Simulation summary

formula  space group  system  method  result  experiment
Ag₂LuB₆  Cmmm, #65  -  PET-OMAD-S (machine-learned potential)  ΔEf 0.14 eV atom⁻¹  -
MoSeTe  Pm, #6  substitutional Sb impurity at the Te site (SbTe) (site 3 of 4), 25% Sb substitution  rev-vdW-DF2  DOS within ~0.4 eV of EF 0.457 states/eV per atom  -
ordered AlAs₀.₅Sb₀.₅  R3m, #160  -  LDA  hole effective mass (harmonic mean over directions) 0.187 m0  -
Cd₃MnTe₄  Pmm2, #25  substitutional Bi impurity at the Te site (BiTe) (next to 3 Cd and 1 Mn), on 1 of 16 sublattice sites  PET-OMat-S (machine-learned potential)  energy of substitution 1.59 eV  -
ordered Hg₀.₅Zn₀.₅S₀.₅Se₀.₅  P3m1, #156  -  PBEsol  unit-cell edge length a 4.038 angstrom; unit-cell parameter c 13.47 angstrom  -
TiO₂  P6₂22, #180  (101̄1) facet, film thickness 7.8 Å  PBEsol  theoretical minimum direct energy gap 3.595 eV  bulk TiO2 (anatase, I41/amd): smallest direct gap 3.98 eV (experiment quoted from earlier work)
ordered Zr₀.₅Ti₀.₅N  P6̄m2, #187  (112̄0) facet, film thickness 4.6 Å  PBEsol  DOS within ~0.2 eV of EF 0.675 states/eV per atom  -
TiTaO4  I-4m2  (100) surface, 5.9 Å film  PBE  net magnetic moment μ 0.05 μB per atom  -